Compound, Space group, Case, Method, Result, measured
lithium azide, C2/m, -, RPBE, C33 127 GPa; C44 5.3 GPa; C66 7.8 GPa, -
terbium orthoferrite, Pnma, -, r²SCAN+rVV10, V/N 11 Å³ per atom, volume 11.39 Å³/atom (diffraction)
Ni31Si12, P321, -, HSEsol, net spin moment 0.0 μB per atom, -
Cs2Sb, Pnma, -, B3LYP, unit cell dimension a 16.993 Å; unit-cell edge length b 6.687 Å; c 11.412 Å, "a = 15.985, b = 6.319, c = 10.995 Å (diffraction, on the paper's own axes)"
russellite bismuth tungstate, -, structure from r2SCAN relaxation, G0W0 from r²SCAN, calculated lowest direct bandgap 3.79 eV, -
sodium magnesium fluoride, Pnma, -, DFT (PBE), enthalpy of formation -3.2 eV atom⁻¹, "formation enthalpy -1702 kJ/mol (powder, 298 K, precipitation calorimetry)"
dichromium nitride, P-31m, -, DFT (PBE), V/N 10 Å³ per atom, volume 9.97 Å³/atom (diffraction)
thallium arsenic selenide, R3m, -, DFT (r2SCAN), enthalpy of formation -0.4 eV atom⁻¹, -